Calculated properties

Within DFT-HSE06, Na3SbO in Cmc21 is found to have a computed VBM–CBM gap of 1.42 eV. Within DFT-HSE06, Ca2Ge3O8 in C2/m is found to have a computed VBM–CBM gap of 5.06 eV. MgNiZrTi3O10 in P2/m was studied in DFT-HSE06, where its computed VBM–CBM gap equals 3.56 eV. Within DFT-r2SCAN, Sc2Ni9Ir in P-6m2 is found to have a computed VBM–CBM gap of 0.00 eV. CsMoS2 in P-43m was studied in DFT-HSE06, where its computed VBM–CBM gap equals 1.48 eV. Within G0W0 with spin-orbit coupling, HfGeO4 in I41/amd is found to have a computed VBM–CBM gap of 6.95 eV. Within DFT-HSE06, Sr3PbGa8S16 in Fddd is found to have a computed VBM–CBM gap of 4.05 eV. Ac2FeAlO6 in R-3 was studied in DFT-HSE06, where its computed VBM–CBM gap equals 3.61 eV. olivine-type Ca2SiSe4 was studied in DFT-HSE06, where its computed VBM–CBM gap equals 3.46 eV. Within r²SCANh, sodium bismuth sulfide in C2/c is found to have a computed VBM–CBM gap of 1.51 eV. In experiments on NaBiS2 (alloy, Fm-3m), the band gap is 1.4 eV (nanostructure, optical absorption). Within r²SCAN+rVV10, InGa2Hf3Se9 in P-31m is found to have a computed VBM–CBM gap of 0.64 eV. (NH4)3NaSn4F12 in P1 was studied in DFT-HSE06, where its computed VBM–CBM gap equals 4.77 eV.